DFT-LDA gives MgBeHg2S4 (space group I-42m) a calculated band gap of 1.04 eV. r2SCAN meta-GGA predicts that TaAu (space group P4/nmm) (remark: doubtful) has a density of states within about 0.2 eV of the Fermi level of 0.706 states/eV per atom. Measurements on TiO2 (phase not stated) find a band gap of 3.2 eV (pure). DD-r2SCANH gives orthorhombic titanium dioxide (space group Ibam) a calculated band gap of 6.74 eV. HSE06 hybrid DFT predicts that rhombohedral ordered Ga0.5Al0.5Sb (space group R3m) (biaxial ε_∥ = +1.2%, (0001) plane) has a calculated band gap of 0.70 eV. r2SCAN meta-GGA gives trigonal LiHf2N3 (space group P-3m1) an energy of formation of -1.83 eV/atom. HSE06 hybrid DFT gives trigonal WTiSi2C4 (space group P3m1) a lowest optical phonon at the zone centre (negative if imaginary) of 59.17 cm⁻¹. HISS gives rhombohedral ordered Ba0.5Sr0.5SO3 (space group R-3) a calculated smallest direct gap of 6.979 eV, a hole mass (harmonic mean over directions) of 3.497 m_e, a shear modulus (Hill average) of 15.39 GPa, a Young's modulus (Hill average) of 41.85 GPa, an elastic constant C11 of 82.15 GPa and an elastic constant C12 of 39.46 GPa. r2SCAN+rVV10 predicts that orthorhombic ZnNiCu (space group Imma) (cell parameters taken from MgNiCu) has a density of states within about 0.2 eV of the Fermi level of 0.628 states/eV per atom. DFT-LDA predicts that orthorhombic InB3Sb2As2 (space group Amm2) has a density of states within about 0.2 eV of the Fermi level of 0.186 states/eV per atom. MGGAC predicts that NaIrSe2 (space group R3m) has a hole mass (harmonic mean over directions) of 1.217 m_e. Experiment gives CaH2 (Pnma) a volume of 12.23 Å³/atom (293 K, diffraction). DFT (PBEsol) predicts that Ni2In-type CaH2 (space group P63/mmc) (started as P63/mmc) has a volume of 10.7 Å³/atom. WC gives orthorhombic Hf3VSi2 (space group Cmmm) (remark: doubtful: the average over energy may be far from the value at the Fermi level itself, and can even change the other way) a density of states within about 0.4 eV of the Fermi level of 0.702 states/eV per atom.